First-principles data

Q: What does PBE give for Bi1 Rh1 Th1 in No. 216?
A: The ΔEf is -0.8 eV atom⁻¹.

Task: estimate the PBE result for Nd4Te3S4 in C2/m.
Answer: ΔEf -1.7 eV atom⁻¹

Task: estimate the PBE result for GdCu3S3 in P-31m.
Answer: ΔEf -0.9 eV atom⁻¹

Q: What does PBE+U give for SnVCl4 in I212121?
A: The ΔEf is -1.4 eV atom⁻¹.

Q: What does r2SCAN+rVV10 give for Cl4 Co1 Pd1 in No. 10?
A: The ΔEf is -0.8 eV atom⁻¹.

Task: estimate the r2SCAN+rVV10 result for Br1 Fe2 N1 in No. 33.
Answer: ΔEf -0.2 eV atom⁻¹

Task: estimate the r2SCAN result for Pt1 Rh1 Si2 U1 in No. 129.
Answer: ΔEf -1.0 eV atom⁻¹

Task: estimate the r2SCAN+U result for C2 Cr1 Cs1 O6 in No. 148.
Answer: ΔEf -1.9 eV atom⁻¹

Task: estimate the r2SCAN result for C4 Cu1 Rb3 in No. 166.
Answer: ΔEf 0.2 eV atom⁻¹

Task: estimate the r2SCAN result for Y3CHSe2 in No. 160.
Answer: ΔEf -1.5 eV atom⁻¹

Task: estimate the r2SCAN+rVV10 result for Rb2 Te2 in No. 55.
Answer: ΔEf -1.0 eV atom⁻¹

Task: estimate the r2SCAN result for Gd1 Ni1 in No. 63.
Answer: ΔEf -0.3 eV atom⁻¹
When Gd1 Ni1 (Cmcm) is measured, the formation enthalpy is -60.6 kJ/mol (powder, direct synthesis calorimetry).

Q: What does PBE give for cesium platinide (Cs2Pt) in No. 62?
A: The ΔEf is 0.0 eV atom⁻¹.

Q: What does r2SCAN give for Ag2 Cl4 Hg1 in No. 11?
A: The ΔEf is -0.7 eV atom⁻¹.

Q: What does r2SCAN give for As1 Cu1 Se1 Si1 in No. 31?
A: The ΔEf is -0.3 eV atom⁻¹.

Task: estimate the r2SCAN result for chromium nitride (CrN) in No. 187.
Answer: ΔEf -0.5 eV atom⁻¹
Experimentally, CrN (rock salt (B1), Fm-3m) has a formation enthalpy of -28.2 kcal/mol (298 K).

Task: estimate the r2SCAN result for Sr2La2MoO8 in P-1.
Answer: ΔEf -3.1 eV atom⁻¹

Q: What does r2SCAN give for Ba2Fe2O5 in Amm2?
A: The ΔEf is -2.2 eV atom⁻¹.

Task: estimate the r2SCAN+rVV10 result for Ba2 Sb2 Zn1 in No. 72.
Answer: ΔEf -1.1 eV atom⁻¹

Q: What does r2SCAN+rVV10 give for Ag1 Cl6 S2 in No. 2?
A: The ΔEf is -0.4 eV atom⁻¹.

Q: What does r2SCAN give for Ge1 La1 Mn1 in No. 129?
A: The ΔEf is -0.7 eV atom⁻¹.

Q: What does r2SCAN+rVV10 give for CsAgS3 in C2/c?
A: The ΔEf is -0.6 eV atom⁻¹.

Task: estimate the PBE result for Ca1 Cu1 Sn1 in No. 62.
Answer: ΔEf -0.5 eV atom⁻¹

Q: What does r2SCAN give for Li4 S5 Sb2 in No. 12?
A: The ΔEf is -0.9 eV atom⁻¹.